YMnAsO6 in P312
functional: a learned potential, quasi-harmonic to first order, on a structure that the potential relaxed and DFT didn't
MLIP-predicted c-axis CTE at 300 K: 3.9 10⁻⁶/K

rhombohedral tungsten disulfide
functional: G0W0@r²SCAN, with spin-orbit coupling where it matters, averaged at 300 K, over all directions
⟨mh*⟩ (G₀W₀): 0.67 m0
measured: WS2 (single layer, P63/mmc): hole mass = 0.4 m_e (monolayer, film, 110 K, ARPES)

indium(I) iodide (InI) in Fm3̄m, No. 225
functional: HSE06
calculated minimum direct band gap: 1.53 eV

cubic perovskite SrFeO3 in Pm-3m
functional: r2SCAN
maximum on-site magnetic moment: 3.21 μ_B
volume magnetization μ0M: 0.82 T
magnitude of the spin polarisation of the Fermi-level density of states: 13 %
min(E_non-FM) − EFM: 7 meV per magnetic atom
measured: ordered moment = 2.7 μB (perovskite, for Fe, 77 K, helical spin structure), saturation moment per atom = 0.7 μB (in a saturating field, 4 K, pulsed-field magnetization along [111])